DFT results

Crystal, Space group, experimental value, Method, Remark, Maximum zone-center phonon frequency (no LO-TO splitting) [cm-1]
ordered Bi2Te2.5S0.5, "Cm, no. 8", -, r²SCAN+rVV10, without LO-TO splitting, 208
GdRh3C, "Pm-3m, no. 221", -, DFT (r2SCAN), without LO-TO splitting, 305
Na2LiAlP2, Cmce, -, DFT (r2SCAN), without LO-TO splitting, 462
monoclinic TmNbO4, -, -, DFT (r2SCAN), without LO-TO splitting, 814
inverse spinel Mg2TiO4, Imma, "Mg2TiO4 (alloy, Fd-3m): highest zone-centre phonon = 728 cm⁻¹ (Raman spectroscopy)", DFT (r2SCAN), has imaginary modes; without LO-TO splitting, 702
CsGaS2-mC16, C2/c, -, r²SCAN+rVV10, without LO-TO splitting, 393
SrF4, C2/m, -, DFT (r2SCAN), has imaginary modes; without LO-TO splitting, 563
Bi2ZrO5, Pnma, -, DFT (r2SCAN), has imaginary modes; without LO-TO splitting, 611
Ag2Cr2TiS6, "P-31m, no. 162", -, DFT (r2SCAN), without LO-TO splitting, 347
TiSnO3, "I4/m, no. 87", "TiSnO3 (R-3): highest zone-centre phonon = 706 cm⁻¹ (powder, 300 K, Raman)", r²SCAN+rVV10, has imaginary modes; without LO-TO splitting, 824
ZnRhF6, "R-3, no. 148", -, DFT (r2SCAN), without LO-TO splitting, 612
C5H12CuIN2S, "P-1, no. 2", -, r²SCAN+rVV10, without LO-TO splitting, 3158